CHGNet 0.3.0 (machine-learned potential) run on Hg2ZnSe3 [#156] finished: atomic volume = 28.2 Å³/atom
r2SCAN+D3(BJ) run on Zn2InN [#194], fixed Mg2InN cell finished: electronic density of states near the Fermi level (within about 0.2 eV) = 0.320 states/eV per atom
DFT (PBEsol) run on ZnGeP2 [P-4m2], +3% biaxial strain in the (001) plane finished: atomic volume = 20.2 Å³/atom; vs experiment: unstrained ZnGeP2 (I-42d): volume 20.05 Å³/atom (diffraction)
DFT (PBEsol) run on GaAlBSb3 [Imm2] finished: ΔHf = 0.18 eV/atom